monoclinic AlAs4Ga3 [Cm] by DFT-LDA -> unit cell dimension a 14.78 Å, b 3.975 Å, lattice constant c 6.871 Å, ρ 4.981 g/cc, ⟨dNN⟩ 2.435 Å, conventional unit-cell parameter β 117.7 degrees
trigonal S3SeSn2 [P3m1], Bi replacing S (Bi(S)) (site 2 of 6), 5.56% Bi by PBE+D3(BJ) -> unit cell dimension a 3.732 Å, lattice constant c 23.45 Å, mean dopant-site bond length (CN = 3) 3.048 Å, relative variation of the volume per atom 0.995 %
rhombohedral LaAlO3 [R-3c], Cd substituting for Al, 1 in 8 by DFT (PBEsol) -> unit cell dimension a 5.443 Å, lattice constant c 13.18 Å, mean dopant-site bond length (CN = 6) 2.135 Å, relative variation of the volume per atom 4.456 %
rhombohedral Ge2SiSn [R3m] by DFT (PBE) -> unit cell dimension a 4.176 Å, lattice constant c 20.53 Å, ρ 4.693 g/cc, ⟨dNN⟩ 2.494 Å, minimum pair distance r_min (H atoms omitted) 2.421 Å
AlB5N3P3 [Cm] by PBE+D3(BJ) -> unit cell dimension a 12.80 Å, b 2.928 Å, lattice constant c 8.989 Å
tetragonal Co3Ni3Sb2 [P4mm] by DFT (PBEsol) -> unit cell dimension a 3.663 Å, lattice constant c 7.316 Å
tetragonal Al2As3In [I-4m2] by DFT (PBEsol) -> unit cell dimension a 4.105 Å, lattice constant c 17.43 Å, ρ 4.450 g/cc, ⟨dNN⟩ 2.490 Å, average distance d_avg from Al to the 4 nearest atoms 2.471 Å
trigonal As2GaIn [P3m1], Al replacing Ga (Al(Ga)), under -1.5% of biaxial strain in the (0001) plane, 1 in 9 by DFT (PBE) -> unit cell dimension a 4.147 Å, lattice constant c 7.003 Å, mean dopant-site bond length (CN = 4) 2.507 Å, relative variation of the volume per atom -0.035 %
CuPt-ordered AlAs2Ga, Hg replacing Al (Hg(Al)), 1 in 7 by DFT (PBE) -> unit cell dimension a 4.069 Å, lattice constant c 20.06 Å, mean dopant-site bond length (CN = 4) 2.628 Å, relative variation of the volume per atom 1.543 %
monoclinic AlGaN3Y [Cc] by DFT (PBE) -> unit cell dimension a 10.27 Å, b 5.856 Å, lattice constant c 5.223 Å, ρ 4.814 g/cc, ⟨dNN⟩ 1.973 Å, conventional unit-cell parameter β 90.03 degrees
LiGaTe2 [R3m], Ti substituting for Ga, 1 in 7 by DFT (PBEsol) -> unit cell dimension a 4.347 Å, lattice constant c 21.42 Å, mean dopant-site bond length (CN = 4) 2.659 Å, relative variation of the volume per atom 0.338 %
BaSrCr2O6 [Fm-3m], V substituting for Cr, 1 in 8 by DFT (PBEsol) -> unit cell dimension a 7.691 Å, mean dopant-site bond length (CN = 6) 1.900 Å, relative variation of the volume per atom 0.417 %
monoclinic AlGaN2 [Cm] by DFT (PBEsol) -> unit cell dimension a 11.55 Å, b 3.148 Å, lattice constant c 7.458 Å
orthorhombic C3Nb2Ta [Immm] by DFT (PBE) -> unit cell dimension a 3.167 Å, b 4.471 Å, lattice constant c 9.505 Å, ρ 9.939 g/cc, ⟨dNN⟩ 2.231 Å, shortest nearest-neighbor distance 2.227 Å
monoclinic Ge3Si4Sn3 [Cm] by DFT (PBEsol) -> unit cell dimension a 7.156 Å, b 4.132 Å, lattice constant c 17.04 Å
Li2CoTiO4 [C2/m], Ni substituting for Li, 12.5% Ni by DFT (PBE) -> unit cell dimension a 9.940 Å, b 2.944 Å, lattice constant c 5.094 Å, mean dopant-site bond length (CN = 6) 2.116 Å, relative variation of the volume per atom 0.006 %
tetragonal HfO8TiZr2 [I-42m] by DFT (PBE) -> unit cell dimension a 5.064 Å, lattice constant c 10.53 Å
chalcopyrite CuInS2 [I-42d], Se substituting for S, 1 in 16 by DFT (PBEsol) -> unit cell dimension a 5.505 Å, lattice constant c 11.07 Å, mean dopant-site bond length (CN = 4) 2.501 Å, relative variation of the volume per atom 0.946 %
Nb [Im-3m], Ti substituting for Nb, 1 in 32 by DFT (PBE) -> unit cell dimension a 3.305 Å, mean dopant-site bond length (CN = 8) 2.872 Å, relative variation of the volume per atom -0.194 %
In2GaAs2Sb [P3m1] by DFT (PBEsol) -> unit cell dimension a 4.306 Å, lattice constant c 10.61 Å
rutile-type O2Si by DFT (PBE) -> unit cell dimension a 4.234 Å, lattice constant c 2.693 Å; vs experiment: a = 4.18, c = 2.667 Å (diffraction)
ZrCuSiAs [P4/nmm], Hf substituting for Zr, 12.5% Hf by DFT (PBEsol) -> unit cell dimension a 3.636 Å, lattice constant c 9.510 Å, mean dopant-site bond length (CN = 8) 2.756 Å, relative variation of the volume per atom -0.210 %
C54 TiGe2 [Fddd], Zn substituting for Ge, 1 in 24 by DFT (PBEsol) -> unit cell dimension a 4.990 Å, b 8.521 Å, lattice constant c 8.750 Å, mean dopant-site bond length (CN = 10) 2.752 Å, relative variation of the volume per atom 0.139 %
SnGe2N4 [P21/m], Sb substituting for Ge (site 1 of 2), 1 in 12 by DFT (PBEsol) -> unit cell dimension a 8.338 Å, b 3.229 Å, lattice constant c 8.339 Å, mean dopant-site bond length (CN = 4) 2.024 Å, relative variation of the volume per atom 1.997 %